crystal	symmetry	functional	result	expt.
O2 Po1	Fm-3m, No. 225	r²SCANh	ΔH$_{f}$ -0.96 eV atom⁻¹	formation enthalpy -60 kcal/mol (298 K)
MnHf(BO3)2	R-3	r²SCAN+U	average volume per atom 10.3 Å³ per atom	-
Sc$_{2}$Mg$_{7}$Ti$_{2}$Ni$_{3}$ intermetallic	P4/mmm, No. 123	GGA-PBE	average volume per atom 19.3 Å³ per atom	-
BaZnO2	Fd-3m	r²SCANh	average volume per atom 19.3 Å³ per atom	BaZnO2 (P3121): volume 16.84 Å³/atom (diffraction)
cesium titanium oxide (Cs$_{2}$TiO$_{3}$)	Cmcm, No. 63	r²SCAN	average volume per atom 19.8 Å³ per atom	-
MnCu$_{4}$In intermetallic	F-43m, No. 216	r²SCAN	computed bandgap 0.00 eV	-
lithium lanthanum osmium oxide (LiLa$_{2}$OsO$_{6}$)	P2$_{1}$/c, No. 14	r²SCAN	net magnetic moment μ 0.00 μB per atom	-
Si1 Te3 Tl2	P-1, No. 2	HSE	computed direct gap E$_{g}$^dir 1.38 eV	-